First-principles data

When SrO2 (strontium dioxide) (space group C2, monoclinic) is calculated with r2SCAN, the average volume per atom is 15.3 Å^3/atom. In experiments on SrO2 (I4/mmm), the volume is 13.76 Å³/atom (diffraction). We ran r2SCAN on MnAuGe (space group F-43m) and found that its shear modulus is 19 GPa and its modulus of elasticity is 54 GPa. When Fe4CoPd3 (space group Im-3m, cubic) is calculated with r2SCAN, the theoretical density is 9.28 g/cm3, the energy above the convex hull of competing phases is 158 meV atom⁻¹, the E_coh is 4.46 eV per atom and the DOS(EF) is 0.96 per eV per atom. When Cs2Fe2VO5(PO4) (space group C2/m, monoclinic) is calculated with r2SCAN+U, the shear modulus is 21 GPa and the modulus of elasticity is 51 GPa. When Li2Mn2(SO4)3 (space group Pbcn) is calculated with r2SCAN+U, the weak ferromagnetic magnetization μ_0M is 1.1 mT. When Y2NbS5 (space group R-3m, rhombohedral) is calculated with r2SCAN+rVV10, the average volume per atom is 25.0 Å^3/atom. We ran r2SCAN+U on V3O4 (space group C2/c, monoclinic) and found that its magnetic moment is 0.00 μB per atom. When Mg2Pd3Ti2O12 (space group P-1) is calculated with r2SCAN+U, the theoretical density is 5.17 g/cm3 and the energy above the convex hull of competing phases is 50 meV atom⁻¹.